When Sc2In2GaN5 in R3m is calculated with PBEsol (remark: doubtful), the mean phonon thermal conductivity κ_ph at a temperature of 300 K is 4.930 W/m·K, the lattice thermal conductivity parallel to c (300 K) is 3.422 W/m·K and the Tr(κ_L)/3 at 300 K with zero isotopic mass variance is 4.937 W/m·K. We ran PET-OMAD-S (machine-learned potential) on hexagonal Mg2 O3 Zn1 in P-6m2 and found that its mean phonon thermal conductivity κ_ph at a temperature of 300 K is 22.23 W/m·K, its basal-plane (⊥ c) lattice thermal conductivity at T = 300 K is 18.52 W/m·K, its lattice thermal conductivity parallel to c (300 K) is 29.66 W/m·K and its Tr(κ_L)/3 at 300 K with zero isotopic mass variance is 23.00 W/m·K. We ran r²SCAN on MgZnO2 in P4/nmm (+1.5% uniaxial strain along [100]) and found that its mean phonon thermal conductivity κ_ph at a temperature of 300 K is 13.78 W/m·K, its basal-plane (⊥ c) lattice thermal conductivity at T = 300 K is 15.06 W/m·K, its lattice thermal conductivity parallel to c (300 K) is 11.23 W/m·K and its Tr(κ_L)/3 at 300 K with zero isotopic mass variance is 14.00 W/m·K. When AlB4N5 in I-4m2 (at 10 GPa) is calculated with PET-MAD-S 1.6 (machine-learned potential), the mean phonon thermal conductivity κ_ph at a temperature of 300 K is 333.4 W/m·K, the basal-plane (⊥ c) lattice thermal conductivity at T = 300 K is 412.5 W/m·K and the Tr(κ_L)/3 at 300 K with zero isotopic mass variance is 397.3 W/m·K. When normal spinel magnesium aluminum oxide is calculated with PET-MAD-S 1.6 (machine-learned potential), the mean phonon thermal conductivity κ_ph at a temperature of 300 K is 33.96 W/m·K and the Tr(κ_L)/3 at 300 K with zero isotopic mass variance is 34.45 W/m·K. As measured, MgAl2O4 (Fd-3m) has a thermal conductivity of 14.6 W/(m K) (spinel, 300 K). When Zn6Se5Te in P3m1 is calculated with PET-MAD-S 1.6 (machine-learned potential), the mean phonon thermal conductivity κ_ph at a temperature of 300 K is 12.68 W/m·K, the basal-plane (⊥ c) lattice thermal conductivity at T = 300 K is 13.64 W/m·K, the lattice thermal conductivity parallel to c (300 K) is 10.77 W/m·K and the Tr(κ_L)/3 at 300 K with zero isotopic mass variance is 13.37 W/m·K. When CdZn3O4 in P3m1 is calculated with PET-MAD-S 1.6 (machine-learned potential), the mean phonon thermal conductivity κ_ph at a temperature of 300 K is 14.25 W/m·K, the basal-plane (⊥ c) lattice thermal conductivity at T = 300 K is 17.13 W/m·K, the lattice thermal conductivity parallel to c (300 K) is 8.486 W/m·K and the Tr(κ_L)/3 at 300 K with zero isotopic mass variance is 15.21 W/m·K. When SnSi2 in I-4m2 is calculated with r²SCAN (remark: doubtful: two programs disagree under PBEsol), the mean phonon thermal conductivity κ_ph at a temperature of 300 K is 49.26 W/m·K, the basal-plane (⊥ c) lattice thermal conductivity at T = 300 K is 54.37 W/m·K and the Tr(κ_L)/3 at 300 K with zero isotopic mass variance is 55.50 W/m·K. When trigonal Mg2 N2 Sr1 in P-3m1 is calculated with PET-OMAD-S+D3(BJ) (machine-learned potential), the mean phonon thermal conductivity κ_ph at a temperature of 300 K is 12.80 W/m·K, the basal-plane (⊥ c) lattice thermal conductivity at T = 300 K is 14.51 W/m·K, the lattice thermal conductivity parallel to c (300 K) is 9.393 W/m·K and the Tr(κ_L)/3 at 300 K with zero isotopic mass variance is 13.05 W/m·K. We ran PET-OMat-S (machine-learned potential) on rhombohedral ordered CdS0.25Te0.75 in R3m and found that its mean phonon thermal conductivity κ_ph at a temperature of 300 K is 2.984 W/m·K, its basal-plane (⊥ c) lattice thermal conductivity at T = 300 K is 3.153 W/m·K, its lattice thermal conductivity parallel to c (300 K) is 2.648 W/m·K and its Tr(κ_L)/3 at 300 K with zero isotopic mass variance is 3.013 W/m·K. When Ga8As7Sb in P-4m2 is calculated with PET-OMat-S+D3(BJ) (machine-learned potential), the mean phonon thermal conductivity κ_ph at a temperature of 300 K is 21.43 W/m·K, the basal-plane (⊥ c) lattice thermal conductivity at T = 300 K is 21.43 W/m·K, the lattice thermal conductivity parallel to c (300 K) is 21.43 W/m·K and the Tr(κ_L)/3 at 300 K with zero isotopic mass variance is 21.78 W/m·K. We ran PBEsol on zinc-blende CdSe in F-43m (-1.6% uniaxial strain along [111]) and found that its mean phonon thermal conductivity κ_ph at a temperature of 300 K is 8.271 W/m·K, its basal-plane (⊥ c) lattice thermal conductivity at T = 300 K is 8.327 W/m·K, its lattice thermal conductivity parallel to c (300 K) is 8.160 W/m·K and its Tr(κ_L)/3 at 300 K with zero isotopic mass variance is 8.557 W/m·K. Measurements on unstrained CdSe (P63mc) find a thermal conductivity of 7.2 W/(m K) (polycrystal, 295 K, less the electrons' part, laser flash). Measurements on unstrained CdSe (hexagonal, point group 6mm, P63mc) find a thermal conductivity of 6.2 W/(m K) (single crystal, in the basal plane, 293 K) and a thermal conductivity of 6.9 W/(m K) (single crystal, along c, 293 K). When Mg3CdSe4 in P-43m is calculated with PBEsol, the mean phonon thermal conductivity κ_ph at a temperature of 300 K is 7.166 W/m·K and the Tr(κ_L)/3 at 300 K with zero isotopic mass variance is 7.420 W/m·K. We ran PET-MAD-S 1.6 (machine-learned potential) on Al2BPAs2 in P3m1 (at 6 GPa) and found that its mean phonon thermal conductivity κ_ph at a temperature of 300 K is 29.84 W/m·K, its basal-plane (⊥ c) lattice thermal conductivity at T = 300 K is 30.99 W/m·K, its lattice thermal conductivity parallel to c (300 K) is 27.55 W/m·K and its Tr(κ_L)/3 at 300 K with zero isotopic mass variance is 29.91 W/m·K. We ran PET-OMAD-S (machine-learned potential) on α-germanium monotelluride and found that its mean phonon thermal conductivity κ_ph at a temperature of 300 K is 5.888 W/m·K, its basal-plane (⊥ c) lattice thermal conductivity at T = 300 K is 5.976 W/m·K, its lattice thermal conductivity parallel to c (300 K) is 5.710 W/m·K and its Tr(κ_L)/3 at 300 K with zero isotopic mass variance is 6.038 W/m·K. In experiments on GeTe (R3m), the thermal conductivity is 3.37 W/(m K) (rhombohedral, polycrystal, 7.8e+20 carriers per cm³, 298 K, lattice part), the thermal conductivity is 8 W/(m K) (300 K) and the thermal conductivity is 4.4 W/(m K). When zircon-type hafnium orthosilicate (+1% biaxial strain parallel to (100)) is calculated with PET-MAD-S 1.6 (machine-learned potential), the mean phonon thermal conductivity κ_ph at a temperature of 300 K is 17.98 W/m·K, the basal-plane (⊥ c) lattice thermal conductivity at T = 300 K is 16.78 W/m·K, the lattice thermal conductivity parallel to c (300 K) is 20.37 W/m·K and the Tr(κ_L)/3 at 300 K with zero isotopic mass variance is 18.11 W/m·K. Experimentally, unstrained HfSiO4 (I41/amd) has a thermal conductivity of 11 W/(m K) (polycrystal, 295 K) and a thermal conductivity of 13.3 W/(m K) (polycrystal, 97.6% dense, 303 K, laser flash and hot disk).